DFT results

Q: What does PET-OMAD-S (machine-learned potential) give for a neutral Ge vacancy (site 1 of 2) in Si₂CGe (space group Pm, No. 6) (32 atoms per supercell, pure elements as reference)?
A: The formation energy is 1.2 eV.

Task: estimate the PBE result for HfPtSi (space group Pnma, No. 62).
Answer: formation energy per atom -1.1 eV per atom

Task: estimate the HSE03 result for a (112̄0)-oriented CuPt-ordered In₀.₅Al₀.₅P surface (space group R3m, No. 160) (thickness t = 10.0 Å).
Answer: calculated minimum vertical band gap 1.943 eV
When In0.5Al0.5P (zincblende random alloy, F-43m) is measured, the smallest direct gap is 2.6 eV (film, low-temperature optical absorption).

Q: What does r2SCAN+D3(BJ) give for a free-standing 2D crystal of WMoS₂Se₂ (space group Cm, No. 8) (5-layer slab)?
A: The cleaving energy is 0.5 J/m^2.

Task: estimate the PBEsol result for As substituting for N in ScIn3N4 (space group P-43m) (1 in 16).
Answer: ΔE_sub 1.3 eV

Task: estimate the PBE result for a (101̄0) slab of Ru (t ≈ 9 Å, outermost Ru atoms replaced with Ni).
Answer: vacuum work function 4.9 eV

Task: estimate the PBEsol result for the (001) surface of KSbS2 (space group C2/c) (8.9 Å film).
Answer: electron affinity (EA) 3.4 eV

Q: What does WC give for a (110) slab of InP (t ≈ 13 Å, outermost P atoms replaced with Sb)?
A: The electron affinity (EA) is 4.0 eV.